{"formula": "ordered Sc₀.₈₇₅In₀.₁₂₅N", "sg": "P4/mmm", "xc": "PET-OMAD-S (machine-learned potential)", "bulk modulus B_0 [GPa]": 195}
{"formula": "Sn₃MgO₄", "sg": "I4mm", "xc": "r2SCAN+rVV10", "a [Å]": 5.371, "cell parameter along the c axis [Å]": 9.312, "density [g/cm³]": 5.495, "average nearest-neighbor distance ⟨d_NN⟩ [Å]": 2.072, "average distance from Sn to its 4 nearest neighbors [Å]": 2.199}
{"formula": "SO₂", "sg": "P2₁2₁2₁", "case": "under an applied pressure of 2 GPa", "xc": "r2SCAN+D3(BJ)", "a [Å]": 4.000, "length of lattice vector b [Å]": 5.436, "density [g/cm³]": 2.367, "average nearest-neighbor distance ⟨d_NN⟩ [Å]": 1.442, "shortest O–neighbor distance in the first coordination shell [Å]": 1.440, "longest center-to-vertex distance in the O coordination polyhedron [Å]": 1.447, "experiment": "SO2 (phase not stated) at ambient pressure: density 1.9 g/cm³"}
{"formula": "Ti₃NbC₂N₂", "sg": "I4/mmm", "xc": "r2SCAN meta-GGA", "density [g/cm³]": 5.921, "average nearest-neighbor distance ⟨d_NN⟩ [Å]": 2.143, "a [Å]": 4.331, "cell parameter along the c axis [Å]": 8.629, "average distance from the Nb site to its 6 nearest neighbors [Å]": 2.176}
{"formula": "TiRh4Al3", "sg": "I4/mmm", "xc": "r2SCAN+SOC", "calculated E_g [eV]": 0.00}
{"formula": "Ag2HgSiSeTe3", "sg": "Cm", "xc": "PBEsol+D3(BJ)", "atomic volume [Å^3/atom]": 27.6}
{"formula": "MoLaN₃", "sg": "Ama2", "case": "in the unit cell of YMoN₃", "xc": "DFT (PBEsol)", "remark": "without LO-TO splitting", "top zone-centre optical mode [cm^-1]": 949}
{"formula": "HgAg₂GeSe₄", "sg": "I4̄2m", "xc": "r2SCAN meta-GGA", "density [g/cm³]": 6.280, "average nearest-neighbor distance ⟨d_NN⟩ [Å]": 2.490, "a [Å]": 5.924, "cell parameter along the c axis [Å]": 12.13, "average distance from the Se site to its 4 nearest neighbors [Å]": 2.591}
{"formula": "AgAl", "sg": "Pnma", "xc": "r2SCAN meta-GGA", "calculated E_g [eV]": 0.00}
{"formula": "ZnSe", "case": "+1.5% axial strain in the [001] direction", "xc": "r2SCAN meta-GGA", "atomic volume [Å^3/atom]": 22.8, "experiment": "unstrained ZnSe (F-43m): volume 22.76 Å³/atom (diffraction)"}
{"formula": "MgAl2Te4", "sg": "P4/nbm", "xc": "MACE-MPA-0 (machine-learned potential)", "lowest optical phonon frequency at Γ (imaginary shown as negative) [cm^-1]": -115.2}
{"formula": "ZnO", "case": "biaxial ε_∥ = -1.2%, (101̄0) plane", "xc": "TASK", "calculated E_g [eV]": 2.12, "experiment": "unstrained ZnO (wurtzite, P63mc): band gap 3.2 eV"}
{"formula": "VPSe", "sg": "Immm", "xc": "r2SCAN meta-GGA", "remark": "doubtful", "bulk modulus B_0 [GPa]": 121}
{"formula": "Lu2AsTe", "sg": "R3m", "xc": "SevenNet-0 (machine-learned potential)", "atomic volume [Å^3/atom]": 25.7}
{"formula": "MoTi₂In", "sg": "P4/mmm", "xc": "DFT (PBEsol)", "atomic volume [Å^3/atom]": 16.9}
{"formula": "Ta3AlC2", "sg": "P63/mmc", "xc": "rVV10", "density of states N(E) averaged over approximately E_F ± 0.4 eV [states/eV per atom]": 0.190}
{"formula": "ordered Sn₀.₅Ge₀.₅", "sg": "P6₃mc", "case": "-0.5% axial strain in the [0001] direction", "xc": "r2SCAN meta-GGA", "density of states N(E) averaged over approximately E_F ± 0.2 eV [states/eV per atom]": 0.022, "E(ε) − E(0) [meV/atom]": 0.336, "axial stress under uniaxial loading (tensile positive) [GPa]": -0.616}
{"formula": "AgTlSe", "sg": "P4/nmm", "xc": "r2SCAN meta-GGA", "enthalpy of formation [eV/atom]": -0.31, "experiment": "AgTlSe (Pnma): formation enthalpy -74.3 kJ/mol (298 K, EMF)"}
{"formula": "Ir2CoNi", "sg": "C2/m", "case": "+0.75% uniaxial strain along [100]", "xc": "DFT (PBEsol)", "lowest optical phonon frequency at Γ (imaginary shown as negative) [cm^-1]": 108.0}
{"formula": "TaMo5", "sg": "P2/m", "case": "+1% uniaxial strain along [100]", "xc": "DFT (PBEsol)", "remark": "doubtful: it relaxed to a cell whose proportions differ from the given one's by over 8%; without LO-TO splitting", "top zone-centre optical mode [cm^-1]": 271}
{"formula": "Fr₂GeCl₄", "sg": "I4/mmm", "xc": "DFT (PBEsol)", "enthalpy of formation [eV/atom]": -1.54}
{"formula": "AsF₃", "sg": "Ama2", "xc": "B3PW91", "calculated E_g [eV]": 7.23}
{"formula": "BeAg2SnTe4", "sg": "I-42m", "xc": "HSE06 hybrid DFT", "enthalpy of formation [eV/atom]": -0.26}
{"formula": "Pb₂RuNaO₆", "sg": "R3", "xc": "DFT (PBEsol)", "c13 [GPa]": 49.42, "c33 [GPa]": 66.62, "c44 [GPa]": 32.73, "maximum site-projected spin moment [Bohr magnetons]": 0.722, "ν (Hill average)": 0.308, "v_L (polycrystal) [km/s]": 3.790}
{"formula": "Hg₃BeS₄", "sg": "I4̄2m", "xc": "PET-OMat-S (machine-learned potential)", "bulk modulus B_0 [GPa]": 58}
{"formula": "Nb₂FeBa₃O₉", "sg": "P3̄m1", "xc": "DFT (PBEsol)", "S-wave velocity of the polycrystalline material [km/s]": 3.495, "elastic Debye temperature θ_D [K]": 488.5}
{"formula": "AgCoTi₄", "sg": "P4/mmm", "xc": "WC", "density of states N(E) averaged over approximately E_F ± 0.2 eV [states/eV per atom]": 0.654, "spin polarization around the Fermi energy [%]": 0.27, "maximum site-projected spin moment [Bohr magnetons]": 0.564}
{"formula": "SnAs", "sg": "C2/m", "xc": "rVV10", "enthalpy of formation [eV/atom]": -0.05}
{"formula": "GaB₄As₃PSb", "sg": "P1", "case": "-2.4% axial strain in the [100] direction", "xc": "DFT (PBEsol)", "lowest optical phonon frequency at Γ (imaginary shown as negative) [cm^-1]": 143.6, "mean clamped-ion dielectric constant": 11.45, "directionally averaged long-wavelength refractive index": 3.384}
{"formula": "ordered Sc₀.₂₅Ga₀.₅Al₀.₂₅N", "sg": "P4̄m2", "xc": "r2SCAN meta-GGA", "hole effective mass (harmonic mean over directions) [mₑ]": 0.896}
{"formula": "ordered In₂.₅Ga₀.₅S₄", "sg": "I4̄", "xc": "PET-OMAD-S (machine-learned potential)", "atomic volume [Å^3/atom]": 23.1}
{"formula": "SrMgLa2", "sg": "Fm-3m", "xc": "HSE06 hybrid DFT", "calculated E_g [eV]": 0.00}